Simulation summary

* Li3TaO4 (P2/c): DFT (r2SCAN) calculated spin-orbit-corrected direct band-gap energy 5.07 eV [experiment: Li3TaO4 (alloy, Fm-3m): smallest direct gap 4.95 eV (diffuse reflectance)]
* Ca3Hf2ZrN6 (C2/m): DFT (r2SCAN) calculated spin-orbit-corrected direct band-gap energy 1.52 eV
* CsLuO$_8$W$_2$ (P2/c, no. 13): DFT (r2SCAN) calculated spin-orbit-corrected direct band-gap energy 3.80 eV
* Ag2CuVTe4 (P-42m): r2SCAN+rVV10 calculated spin-orbit-corrected direct band-gap energy 0.89 eV
* alpha-SeSn: r2SCAN+rVV10 calculated spin-orbit-corrected direct band-gap energy 1.12 eV [experiment: smallest direct gap 1.3 eV]
* In$_3$S$_6$Sb (P2$_1$/m, no. 11): r2SCAN+rVV10 calculated spin-orbit-corrected direct band-gap energy 1.85 eV
* FNb$_2$O$_7$Sb (Cmmm, no. 65): DFT (r2SCAN) calculated spin-orbit-corrected direct band-gap energy 2.87 eV
* BiLiO$_4$Pd$_2$ (P4/nmm, no. 129): DFT (r2SCAN) calculated spin-orbit-corrected direct band-gap energy 1.14 eV
* AsBiTe$_3$ (P2$_1$/m, no. 11): r2SCAN+rVV10 calculated spin-orbit-corrected direct band-gap energy 0.45 eV
* KSnPS4 (P21/c): DFT (r2SCAN) calculated spin-orbit-corrected direct band-gap energy 2.11 eV
* Hg2CdTe2S (Cmc21): r2SCAN+rVV10 calculated spin-orbit-corrected direct band-gap energy 0.06 eV
* Bi$_2$Ca$_2$O$_5$ (P2$_1$/c, no. 14): DFT (r2SCAN) calculated spin-orbit-corrected direct band-gap energy 2.20 eV
* Cl$_4$PdTl$_2$ (P4/mmm, no. 123): r2SCAN+rVV10 calculated spin-orbit-corrected direct band-gap energy 1.57 eV
* F$_6$Na$_2$Th (P321, no. 150): DFT (r2SCAN) calculated spin-orbit-corrected direct band-gap energy 7.20 eV
* In$_3$S$_5$Tl (C2/m, no. 12): DFT (r2SCAN) calculated spin-orbit-corrected direct band-gap energy 2.17 eV
* Bi$_2$BrLuO$_4$ (P4/mmm, no. 123): DFT (r2SCAN) calculated spin-orbit-corrected direct band-gap energy 1.96 eV